DFT results

DFT-HSE06 gives Al8N4P2SbAs (Cm) a theoretical VBM–CBM gap of 0.0 eV.
DFT-PBEsol gives Sc2TaCo (Imm2) a theoretical VBM–CBM gap of 0.0 eV.
DFT (LDA) gives Hf6NiPt (Pm-3) a theoretical VBM–CBM gap of 0.0 eV.
mBEEF gives La2Y2Ge2O (I4/mmm) a theoretical VBM–CBM gap of 0.0 eV.
PBEsol+D3(BJ) gives Hg2Sn2AsSb3 (P1) a theoretical VBM–CBM gap of 0.0 eV.
optPBE-vdW predicts that Mg4Pd3Cd (R-3m) (using the Mg4Pd3Zn cell parameters) has a theoretical VBM–CBM gap of 0.0 eV.
DFT-HSE06 predicts that ordered Si0.5Ge0.375Sn0.125 (Amm2) (4 GPa) has a theoretical VBM–CBM gap of 0.5 eV.
evGW0@PBEsol gives MgV2O6 (P-31m) a theoretical VBM–CBM gap of 3.4 eV.
DFT-HSE06 gives LaIrGe2 (Cmcm) a theoretical VBM–CBM gap of 0.0 eV.
SCAN0 predicts that HfTi2SnS8 (P3m1) has a theoretical VBM–CBM gap of 2.1 eV.
GW (G0W0@r2SCAN) predicts that scandium orthoniobate (ScNbO4) (C2/c) has a theoretical VBM–CBM gap of 5.0 eV. Experimentally, ScNbO4 (monoclinic wolframite-type, P2/c) has a band gap of 4.8 eV (powder, UV-vis diffuse reflectance).
DD-RSH-CAM gives ScZrTaO6 (P42nm) (applied [001]–[110] shear of +1.5%) a theoretical VBM–CBM gap of 5.8 eV.
DFT-HSE06 gives BaMgAg2V2O8 (P-3) (+0.8% uniaxial strain along [0001]) a theoretical VBM–CBM gap of 4.4 eV.
evGW0@r2SCAN gives MoF6 (Im-3m) (at 6 GPa) a theoretical VBM–CBM gap of 8.8 eV.
DFT-r2SCAN predicts that Al5As2Sb3 (R-3m) has a theoretical VBM–CBM gap of 0.0 eV.
r2SCAN+D3(BJ) gives C9H7P3 (P-1) (on the lattice of C9H7As3) a theoretical VBM–CBM gap of 1.1 eV.
DFT-PBEsol gives dysprosium pyrosilicate (Dy2Si2O7) (C2/m) (remark: doubtful: the gap is so narrow that the bands may be crossed or inverted) a theoretical VBM–CBM gap of 0.1 eV.
DFT-PBEsol predicts that Ba3Y4O9 (R3) (-2% (10-10) biaxial strain) has a theoretical VBM–CBM gap of 3.5 eV. Experimentally, unstrained Ba3Y4O9 (R3) has a band gap of 5.59 eV (powder, diffuse reflectance).
LAK predicts that HfTi7O16 (P1) (+2% uniaxial strain along [001]) has a theoretical VBM–CBM gap of 3.0 eV.
HISS predicts that ScRhGe (P-62m) (uniaxial [11-20] strain of +1.6%, laterally clamped) has a theoretical VBM–CBM gap of 0.0 eV.
r2SCAN50 gives KGaBiH (P3m1) (remark: doubtful) a theoretical VBM–CBM gap of 2.6 eV.
DFT-PBEsol gives Ag3Cu2NiIn2 (R3m) (15 GPa) a theoretical VBM–CBM gap of 0.0 eV.
DFT-PBEsol predicts that Zr2CuAu3 (P4mm) has a theoretical VBM–CBM gap of 0.0 eV.
DFT-HSE06 predicts that δ-AuSn ([0001] axis strained uniaxially by -0.75%) has a theoretical VBM–CBM gap of 0.0 eV. Measurements on unstrained AuSn (B8_1, P63/mmc) find a band gap of 0 eV (a metal, no gap).